{"formula": "Ru12Al2Ga", "sg": "I4/m, No. 87", "xc": "PBEsol", "volume per atom [A^3/atom]": 13.5}
{"formula": "Sr2ZnTeO6", "sg": "C2/m, No. 12", "xc": "r2SCAN", "a-axis length [Å]": 9.710, "cell parameter along the b axis [Å]": 5.612, "unit cell dimension c [Å]": 5.671, "experiment": "b = 5.62 Å (room-temperature powder XRD, on the paper's own axes)"}
{"formula": "Ni2In3Bi", "sg": "Fmm2, No. 42", "xc": "PBEsol+DMFT", "computed bandgap energy [eV]": 0.00}
{"formula": "ZrNi2Si2", "sg": "I4/mmm", "case": "(100) surface, 5.6 Å film", "xc": "PBEsol", "γ_surf [J m-2]": 2.51}
{"formula": "Cu2HgSnTe4", "sg": "I-42m", "case": "Pb substituting for Sn, 1 in 4", "xc": "optPBE-vdW", "remark": "doubtful: it includes the strain energy of another functional's geometry", "substitution energy E_sub [eV]": 0.34}
{"formula": "L12 CrPt3", "sg": "Pm-3m", "case": "Ir substituting for Pt, 1 in 24", "xc": "r2SCAN", "remark": "doubtful", "a-axis length [Å]": 3.890, "average of the 12 shortest interatomic distances from the doping site [Å]": 2.728, "relative change in mean atomic volume [%]": -0.286}
{"formula": "TlLaInCuCl6", "sg": "R3, No. 146", "xc": "WC", "remark": "doubtful: it includes the strain energy of another functional's geometry", "E_f [eV atom⁻¹]": -1.32}
{"formula": "stannite Cu2CdSiTe4", "sg": "I-42m", "case": "Hf substituting for Cd, 1 in 4", "xc": "DD-r2SCANH", "computed maximum bandgap in the neighbourhood of the Fermi energy [eV]": 0.365, "maximum atom-resolved spin moment [μB]": 0.000}